Q: What does HSE06 give for LaBiAl2O6 (space group #123) (lattice fixed to that of LaLuAl2O6)?
A: The calculated smallest direct gap is 4.680 eV.

Q: What does r2SCAN give for ordered Hg0.5Zn0.5Se0.75Te0.25 (space group #5)?
A: The mean electron mass is 0.04 electron masses.

Q: What does SCAN+rVV10 give for GaSCl (space group #38) (-0.75% biaxial strain parallel to (001))?
A: The hole mass (harmonic mean over directions) is 1.498 m_e, the energy relative to the unstrained cell is 1.246 meV/atom and the mean in-plane stress, positive in tension is -0.817 GPa.

Task: estimate the r2SCAN result for Ba3Bi2Se7 (space group #139).
Answer: energy of formation -1.2 eV per atom

Q: What does LDA give for Ga4B2As5Sb (space group #156)?
A: The volume is 20 Å³ per atom.

Task: estimate the BEEF-vdW result for MnCu4S5 (space group #82) (-2% biaxial strain parallel to (001)).
Answer: density of states within about 0.2 eV of the Fermi level 0.506 states/eV per atom, spin polarisation near the Fermi level 31.28 % and largest spin moment on one atom 1.803 μB

Q: What does LDA give for PbCd2SeTe2 (space group #139) (lattice fixed to that of PbGe2SeTe2)?
A: The density of states within about 0.2 eV of the Fermi level is 0.320 states/eV per atom.

Task: estimate the HSE06 result for Pb3Hg5S7Se (space group #156).
Answer: calculated band gap 0.6 eV

As measured, LaFeO3 (Pnma) has an ordered moment of 4 μB (for Fe, 290 K, neutron powder diffraction).
Task: estimate the GAM result for LaFeO3 (space group R-3c).
Answer: density of states within about 0.2 eV of the Fermi level 0.241 states/eV per atom, spin polarisation near the Fermi level -19.21 % and largest spin moment on one atom 3.998 μB

Q: What does r2SCAN give for K2PdSe2 (space group #36)?
A: The volume is 28 Å³ per atom.

When TlFeSe2 (C2/m) is measured, the band gap is 0.68 eV (electrical conductivity vs temperature).
Task: estimate the LDA result for TlFeSe2 (space group #12) (remark: not the ground state; doubtful).
Answer: calculated band gap 0.0 eV

Task: estimate the PBEsol result for Fe2TeS6 (space group #136).
Answer: energy of formation -0.1 eV per atom

Task: estimate the PET-OMat-S (machine-learned potential) result for BaLaFeTaO6 (space group #82) ([100] axis strained uniaxially by -1.6%).
Answer: volume 14 Å³ per atom

In the lab, N2 (Pa-3) shows an optical gap of 8.5 eV (film, 6 K, VUV absorption).
Q: What does GW (G0W0 from r2SCAN) give for elemental nitrogen (space group #167) (+1.2% [1-100]/[11-20] shear strain)?
A: The calculated band gap is 13.6 eV.

Q: What does vdW-DF-cx give for Ti2MoS2Se4 (space group P3m1) (remark: doubtful: it includes the strain energy of another functional's geometry)?
A: The energy of formation is -1.1 eV per atom.

Q: What does PBEsol give for PuAl2 (space group P6/mmm) (remark: not the ground state; without LO-TO splitting)?
A: The top optical phonon is 326 cm⁻¹.

Task: estimate the PBEsol result for Co7GeSi6 (space group #123).
Answer: net moment 0.2 μB per atom

Task: estimate the r2SCAN result for Cd4ZnHgSe6 (space group #1).
Answer: energy of formation -0.7 eV per atom

Q: What does SevenNet-l3i5 (machine-learned potential) give for VMo2Mn6Si3 (space group #12)?
A: The volume is 12 Å³ per atom.

As measured, USb (phase not stated) has an ordered moment of 2.78 μB (for U, 78 K, neutron diffraction).
Q: What does r2SCAN give for uranium monoantimonide (space group #194) (starting from the wurtzite structure)?
A: The density of states within about 0.2 eV of the Fermi level is 0.294 states/eV per atom, the mean Fermi velocity is 1.677 10⁵ m/s, the spin polarisation near the Fermi level is 93.57 %, the largest spin moment on one atom is 2.812 μB and the energy relative to the rocksalt structure is 296.4 meV/atom.

Q: What does SevenNet-l3i5 (machine-learned potential) give for Ir3Cu7 (space group #8)?
A: The shear modulus (Hill average) is 52.10 GPa, the Young's modulus (Hill average) is 141.2 GPa, the Poisson's ratio (Hill average) is 0.355, the longitudinal speed of sound in a polycrystal is 4.219 km/s, the transverse speed of sound in a polycrystal is 1.999 km/s and the elastic Debye temperature is 284.7 K.

When unstrained Rb2PuO2Cl4 (C2/m) is measured, the volume is 26.12 Å³/atom (100 K, diffraction).
Task: estimate the PBEsol result for Rb2PuO2Cl4 (space group #12) (+2.4% biaxial strain parallel to (001)).
Answer: volume 27 Å³ per atom

Q: What does LDA give for HfV2Te4 (space group Cm)?
A: The largest spin moment on one atom is 2.353 μB.

Task: estimate the evGW0@r2SCAN result for In2Al2BP5 (space group #8) (+2.4% biaxial strain parallel to (010)).
Answer: calculated smallest direct gap 1.639 eV